| compound | symmetry | theory | remark | formation energy [eV per atom] | experimental value |
|---|---|---|---|---|---|
| SnHfSi2O7 | C2 | optPBE-vdW | - | -2.88 | - |
| Sb3AlN3P | P3m1 | MACE-MPA-0 (machine-learned potential) | doubtful: it relaxed to a cell whose proportions differ from the given one's by over 8% | 0.10 | - |
| SrZn2N2 | P-3m1 | SevenNet-0 (machine-learned potential) | - | -0.30 | - |
| NaAlTe2 | P-4m2 | PBEsol+D3(BJ) | - | -0.52 | - |
| Zr2Nb4C3 | P-3m1 | BLYP | doubtful: it includes the strain energy of another functional's geometry | -0.55 | - |
| Ti2RuCu | P4/mmm | DFT (r2SCAN) | - | -0.42 | - |
| InAl2CNO | R-3m | MACE-MPA-0 (machine-learned potential) | - | -0.92 | - |
| Li6S2Se | I4/mmm | optB88-vdW | - | -1.47 | - |
| Mg2Mn3O8 | P63mc | BEEF-vdW | - | -2.10 | - |
| Sc6Al2O | Fm-3m | TM | doubtful: it includes the strain energy of another functional's geometry | -0.92 | - |
| Pt2Al3 | P-3m1 | PET-OMAD-S (machine-learned potential) | - | -0.98 | formation enthalpy -475 kJ/mol (quoted from the de Boer and Pretorius compilations) |
| calcium thiogallate | Cccm | PET-OMat-S (machine-learned potential) | - | -1.11 | - |
| Zr2TiS3H3Cl3 | Cm | rev-vdW-DF2 | - | -1.42 | - |
| Ca4Mg | I4/m | hybrid DFT (HSE06) | - | -0.01 | - |
| Cu2MoBr6 | R-3 | optB86b-vdW | doubtful: it includes the strain energy of another functional's geometry | -0.65 | - |
| Cd3ZnSTe3 | R3m | r2SCAN+D4+SOC | doubtful: it includes the strain energy of another functional's geometry | -0.58 | - |
| Hg2SeTe | I-42d | vdW-DF-cx | doubtful: it includes the strain energy of another functional's geometry | -0.09 | - |
| Li2SOH2 | Pmn21 | DFT-PBEsol | - | -1.17 | - |
| In3Ga2AlP6 | C222 | DFT (r2SCAN) | - | -0.46 | - |
| GeTl2Se2O8 | R-3m | DFT-PBEsol | - | -0.79 | - |
| K2SnSeTe | P21/m | r2SCAN+rVV10 | - | -0.96 | - |
| OsRuAs4 | P2/m | DFT-PBEsol | - | -0.33 | - |
| K3Li2I5 | Imm2 | MACE-MPA-0 (machine-learned potential) | - | -1.48 | - |
| La4Co3IrGe4 | I-42m | BEEF-vdW | doubtful: it includes the strain energy of another functional's geometry | -0.62 | - |
| TiSn2C3 | P63mc | WC | doubtful: it includes the strain energy of another functional's geometry | 0.48 | - |
| Al2Ga2As3Sb | Amm2 | r2SCAN+SOC | - | -0.43 | - |
| TiSi4C5 | I-4 | RPA@r2SCAN | - | -0.20 | - |
| YAg4Ga | F-43m | optB88-vdW | - | -0.17 | - |
| dihafnium nitride | I41/amd | SevenNet-0 (machine-learned potential) | - | -1.26 | - |
| RhPt2Al4 | R-3m | DFT (r2SCAN) | - | -1.12 | - |
| YScCS | R3m | r2SCAN+SOC | - | -1.57 | - |
| Y2PtCd | Fm-3m | DFT-PBEsol | - | -0.73 | - |